Q: What does DFT-PBE give for rhombohedral GeSi9 (space group #160)?
A: The lattice constant a is 3.885 Å, the unit cell dimension c is 47.56 Å, the mass density is 2.608 g cm⁻³, the mean NN distance is 2.371 Å, the shortest bond length from Ge to its first coordination sphere is 2.394 Å and the maximum first-shell Ge–neighbour separation r_max is 2.423 Å.

Q: What does DFT-PBE give for cubic MnOsPtGa (space group #216) (remark: not the ground state)?
A: The magnetic moment per atom is 1.00 μ_B/atom.

Task: estimate the DFT-PBEsol result for Ni4Ag5Sn3 (space group P3m1) (at 3 GPa).
Answer: DOS within ~0.4 eV of E_F 0.509 states/eV per atom

Task: estimate the DFT-r2SCAN result for tetragonal Pb3ZrPtS7 (space group #107) (remark: doubtful).
Answer: DOS within ~0.4 eV of E_F 0.208 states/eV per atom

Q: What does CHGNet 0.3.0 (machine-learned potential) give for trigonal InGaN2 (space group #156)?
A: The average volume per atom is 13.8 Å3/atom.

In the lab, Al (Fm-3m) at ambient pressure shows a volume of 16.60 Å³/atom (diffraction).
Q: What does rSCAN give for dhcp Al (at p = 6 GPa)?
A: The average volume per atom is 15.1 Å3/atom.

Task: estimate the SevenNet-l3i5 (machine-learned potential) result for orthorhombic Hf2MoTiO8 (space group #25).
Answer: average volume per atom 11.0 Å3/atom

Task: estimate the DFT-r2SCAN result for orthorhombic ZrSe2 (space group #29) (at p = 7.5 GPa).
Answer: average volume per atom 21.5 Å3/atom